Calculated properties

With PW91, we obtain for the (100) surface of ZrO2 (space group P42/nmc) (9.1 Å film) a VBM depth below vacuum of 5.14 eV.

With LDA (VWN), we obtain for orthorhombic WMo (space group No. 74) a mean density of states in a window of roughly ±0.2 eV centred on E_F of 0.535 states/eV per atom.

Calculations on a nanosheet of Y4C4I3Br with DFT-PBE yield a ΔE_f of -1.04 eV/atom.

With DFT-PBEsol, we obtain for Mg_{Ca}⁰ in C14 CaMg2 (36-atom cell, Mg-rich growth conditions) a formation energy of 0.19 eV.

Calculations on a nanosheet of monoclinic Sn3SSe5 (space group No. 8) (N = 4 layers) with DFT (LDA) (remark: doubtful) yield a VBM depth below vacuum of 6.10 eV.

Measurements on Ir (Fm-3m) find a volume of 14.15 Å³/atom (diffraction). Calculations on fcc Ir (space group Fm-3m) with DFT-PBEsol yield a volume of 14.1 A^3/atom.

Calculations on rock-salt ZrN with DFT-PBE yield a mean density of states in a window of roughly ±0.4 eV centred on E_F of 0.309 states/eV per atom.

Calculations on monoclinic YGaSc3N5 (space group No. 8) with HSEsol yield a calculated VBM–CBM gap of 1.57 eV.

Calculations on Va_{Ga}⁰ (site 5 of 5) in monoclinic Ga5As3Sb2 (space group No. 8) (supercell size: 30 atoms) with DFT (r2SCAN) yield a calculated electronic gap between occupied and empty levels of 0.000 eV.

Calculations on monoclinic In2GaAlAs4 (space group No. 8) with DFT-PBEsol yield a Debye temperature derived from elastic moduli of 285.9 K.

With MACE-MPA-0 (machine-learned potential), we obtain for rhombohedral Zr5CN4 (space group No. 166) a bulk modulus B_0 of 256 GPa.

With DFT (LDA), we obtain for a nanosheet of 3R-TaS2 (N = 3 layers) a mean density of states in a window of roughly ±0.2 eV centred on E_F of 0.740 states/eV per atom.